Calculated properties

Compound & Space group & Case & Theory & Remark & Result & experimental value \\
\hline
Pd₂AuIn intermetallic & P4/mmm & - & SCAN+rVV10 & - & formation energy -0.5 eV per atom & - \\
Ga₆InP₄Sb₃ & Cm & - & HSE06 & - & theoretical Eg (direct) 0.764 eV & - \\
ordered GaP₀.₂As₀.₈ & I4̄m2 & - & TM & - & direction-averaged hole mass mh (harmonic mean) 0.144 m_e & - \\
3C-AlN & - & +0.75% uniaxial strain parallel to [111] & r2SCAN & without LO-TO splitting & highest phonon wavenumber at q = 0 (without LO–TO splitting) 665 1/cm & AlN (F-43m): highest zone-centre phonon = 646 cm⁻¹ (film, infrared spectroscopic ellipsometry) \\
LaCoIrGe2 & I-4m2 & - & BLYP & - & V/N 19 A^3/atom & - \\
cesium zinc bismuth fluoride (CsZnBiF₆) & P312 & - & r2SCAN+SOC & - & electron band mass 1.84 m_e & - \\
Ge2Si5C & Pmm2 & - & HSE06 & - & lowest zone-center optical phonon frequency (negative if imaginary) 101.8 1/cm & - \\
Y₂CuGa intermetallic & Fm3̄m & - & PET-OMAD-S (machine-learned potential) & - & V/N 21 A^3/atom & - \\
Ba2SeH2 & I4/mmm & - & MACE-MPA-0 (machine-learned potential) & - & formation energy -1.1 eV per atom & - \\
VMo4 & R-3m & - & PBEsol & - & theoretical band gap 0.0 eV & - \\
Au₄PdIn intermetallic & C2/m & - & PET-OMat-S (machine-learned potential) & without LO-TO splitting & highest phonon wavenumber at q = 0 (without LO–TO splitting) 150 1/cm & - \\
HfAgPO₅ & C2/c & - & r2SCAN & - & average distance d_avg from P to the 4 nearest atoms 1.541 Å & - \\
La2RuSe & R-3m & - & LDA & - & V/N 26 A^3/atom & - \\
scandium thallium indium telluride (Sc₃TlIn₂Te₆) & C2/m & - & HSE06 & - & V/N 31 A^3/atom & - \\
lithium tantalum bismuth oxide (Li₂TaBiO₆) & R3 & - & LDA & - & lowest zone-center optical phonon frequency (negative if imaginary) 153.7 1/cm & - \\
AlBN₂ & R3m & +1.5% uniaxial deformation along [0001], cell otherwise fixed & r2SCAN & - & theoretical band gap 3.4 eV & - \\
ordered Mg₀.₅Zn₀.₅Pd & Fm3̄m & - & PBEsol & - & crystal density 8.675 g/cc; mean nearest-neighbour distance 2.659 Å; cell parameter a 6.141 Å; mean bond length between the Pd site and its 8 nearest neighbours 2.659 Å & - \\
barium calcium platinum oxide (BaCaPtO₃) & C2/m & - & PBEsol & without LO-TO splitting & highest phonon wavenumber at q = 0 (without LO–TO splitting) 665 1/cm & - \\
Al₆P₃As₂Sb & P4̄m2 & - & TM & - & V/N 22 A^3/atom & - \\
SrCaLa₂Au intermetallic & P4/mmm & with the lattice vectors of SrCaLa₂Rh & vdW-DF-cx & - & density of electronic states g(E) within roughly 0.2 eV on either side of the Fermi level 1.363 states/eV per atom & - \\
strontium telluride (SrTe₂) & I4/mcm & - & PBEsol & without LO-TO splitting & highest phonon wavenumber at q = 0 (without LO–TO splitting) 169 1/cm & - \\
Ag₂N₂C₂SO & Pm & - & LDA & - & formation energy 0.0 eV per atom & - \\
La₄RuCu intermetallic & Cmmm & - & PET-OMat-S (machine-learned potential) & - & formation energy -0.1 eV per atom & - \\
yttrium selenide (Y₂Se₃) & C2/c & - & r2SCAN & - & V/N 29 A^3/atom & - \\